formula  space group  system  theory  result  experiment
Ag5 Pt6  C2/m  -  r2SCAN  unit-cell edge length a 14.91 angstrom; b-axis lattice constant 2.797 angstrom; c-axis lattice parameter 8.480 angstrom; density 16.09 g cm⁻³; mean nearest-neighbour (NN) spacing 2.747 angstrom; β angle of the conventional unit cell 94.00 degrees  -
Rh1 Ru4  P-3m1  substitutional Pt on the Ru site (site 1 of 4), 4.17% Pt  r2SCAN  unit-cell edge length a 2.707 angstrom; c-axis lattice parameter 21.43 angstrom; average bond length at the dopant site (12 nearest neighbors) 2.693 angstrom; relative variation of the volume per atom 0.429 %  -
Nb1 S2 Se2 Sn1  P-3m1  substitutional Sb on the Sn site, 1 in 4  r2SCAN+D3(BJ)  unit-cell edge length a 3.591 angstrom; c-axis lattice parameter 12.13 angstrom; average bond length at the dopant site (6 nearest neighbors) 2.609 angstrom; relative variation of the volume per atom 0.821 %  -
Br3 Cd1 In1  Pnma  -  PBEsol  unit-cell edge length a 9.396 angstrom; b-axis lattice constant 4.070 angstrom; c-axis lattice parameter 15.15 angstrom; density 5.355 g cm⁻³; mean nearest-neighbour (NN) spacing 2.820 angstrom; smallest interatomic separation 2.680 angstrom  a = 9.447, b = 4.105 Å (on the paper's own axes)
ordered Zr0.5Ti0.5Se2  P2/m  substitutional Ge on the Se site (next to 2 Ti and 1 Zr), 1 in 16  r2SCAN+D3(BJ)  unit-cell edge length a 5.964 angstrom; b-axis lattice constant 3.683 angstrom; c-axis lattice parameter 6.348 angstrom; average bond length at the dopant site (3 nearest neighbors) 2.711 angstrom; relative variation of the volume per atom -1.863 %  -
Cu2 Ge1 Se2 Te1  Imm2  -  r2SCAN  unit-cell edge length a 4.067 angstrom; b-axis lattice constant 11.94 angstrom; c-axis lattice parameter 5.732 angstrom; density 5.791 g cm⁻³; mean nearest-neighbour (NN) spacing 2.425 angstrom; smallest interatomic separation 2.388 angstrom  -
Ag1 Ga4 Zn7  P-3m1  substitutional Li on the Ag site, 1 in 4  r2SCAN  unit-cell edge length a 2.890 angstrom; c-axis lattice parameter 25.80 angstrom; average bond length at the dopant site (12 nearest neighbors) 2.803 angstrom; relative variation of the volume per atom -0.478 %  -
F5 H4 K1  I4_1/a  substitutional Se on the F site (3-fold site), 1 in 20  PBEsol  unit-cell edge length a 6.415 angstrom; mean nearest-neighbor distance dNN of the dopant site 1.487 angstrom  -